Calculated properties

r2SCAN predicts that ordered In0.5Ga0.5YN2 [R3m, #160] (+3.6% [11-20] uniaxial strain) (remark: doubtful) has a static dielectric constant of 14.0.
r2SCAN predicts that HP-bismuth trioxide [P31c, #159] has a static dielectric constant of 39.0. When Bi2O3 (P21/c) is measured, the static permittivity is 18.2 (298 K, at 2 MHz).
r2SCAN predicts that CsCuS [Cmcm, #63] (+1.2% [010] uniaxial strain) has a static dielectric constant of 7.2.
r2SCAN predicts that MgCd3Se4 [P-43m] has a static dielectric constant of 9.0.
r2SCAN predicts that monoclinic hafnium dioxide (shear strain of +4.5% between the [100] and [010] directions) has a static dielectric constant of 18.2. In experiments on unstrained HfO2 (monoclinic, P21/c), the static permittivity is 17.
PBEsol gives RbBrCl2 [R-3m, #166] a static dielectric constant of 9.8.
PBEsol predicts that 10H-silicon carbide [P3m1, #156] (+0.5% [0001] uniaxial strain) has a static dielectric constant of 10.6. In the lab, unstrained SiC (6H, P63mc) shows a static permittivity of 9.7 (298 K).
r2SCAN+D4 predicts that Na2Al2OSe3 [C2] has a static dielectric constant of 9.3.
r2SCAN gives Sr2AlNbO6 [I4/m] (-2.4% uniaxial strain along [110]) (remark: doubtful: the cell's symmetry or starting geometry may have kept it from a lower structure) a static dielectric constant of 25.8. In the lab, unstrained SrAl0.5Nb0.5O3 (alloy, Fm-3m) shows a static permittivity of 19 (ceramic, microwave frequency, sintered at 1550 C in O2).
r2SCAN gives Al2Si2O7 [C2/m] a static dielectric constant of 12.0.
r2SCAN gives Ba2C3 [Pnnm, #58] (remark: doubtful) a static dielectric constant of 13.6.
SG4 gives KInH2 [Cmcm, #63] (remark: doubtful) a static dielectric constant of 10.7.
r2SCAN predicts that ordered Zn0.2Cd0.8S0.4Se0.6 [Imm2, #44] (remark: doubtful) has a static dielectric constant of 9.7.
r2SCAN gives Fr2PtH2 [I4/mmm, #139] a static dielectric constant of 10.4.
r2SCAN predicts that CaIn2SnO6 [R3, #146] ((10-10) biaxial strain, ε = -0.75%) has a static dielectric constant of 11.1.
PBEsol gives Ca2P2O7 [C2/m] a static dielectric constant of 7.6. Measurements on Ca2P2O7 (α, P21/c) find a static permittivity of 7.8 (ceramic, microwave frequency).
r2SCAN gives ordered CsMgAuSe1.5S0.5 [Cm, #8] a static dielectric constant of 8.9.
r2SCAN predicts that ScInTeS5 [P1, #1] has a static dielectric constant of 16.1.
r2SCAN+D3(BJ) predicts that In2Al3P4As [Imm2] has a static dielectric constant of 10.8.
PBEsol gives BaSr2Pb3Se5S [P1] a static dielectric constant of 28.0.
PBEsol gives ordered Sc0.25In0.25Al0.5N [C2/m, #12] a static dielectric constant of 31.0.
r2SCAN predicts that Cu2SiS3 [Cmc21, #36] (+1% [100] uniaxial strain) has a static dielectric constant of 9.6.
r2SCAN gives KY2NbO6 [C2/m, #12] a static dielectric constant of 14.1.
LDA predicts that CsCl-type potassium hydride [Pm-3m, #221] ((001) biaxial strain, ε = -1.2%) has a static dielectric constant of 9.0.
r2SCAN+D3(BJ) predicts that SiO2 (silicon dioxide) [Ibam, #72] has a static dielectric constant of 4.5. In experiments on SiO2 (phase not stated), the static permittivity is 3.9.
r2SCAN gives Cs2RbAgF4 [Immm, #71] a static dielectric constant of 7.7.
PBEsol gives Al2ZrO5 [Cmcm, #63] (remark: doubtful: two programs disagree under PBEsol) a static dielectric constant of 35.6.
r2SCAN+D3(BJ)-ATM gives Sr2ScO3Cl [P4/nmm, #129] a static dielectric constant of 24.1.
PBEsol gives Sc2InGa3N6 [Pm, #6] (remark: doubtful) a static dielectric constant of 73.7.
r2SCAN predicts that Sr2Si3GeO10 [P-1] has a static dielectric constant of 11.5.
PBEsol gives Ruddlesden-Popper strontium orthotitanate [I4/mmm, #139] a static dielectric constant of 63.2. In experiments on it, the static permittivity is 39.41 (tetragonal Ruddlesden-Popper n=1, ceramic, Hakki-Coleman dielectric resonator).
r2SCAN predicts that ordered Mg0.4Zn0.2Cd0.4O [Imm2, #44] (remark: doubtful) has a static dielectric constant of 8.2.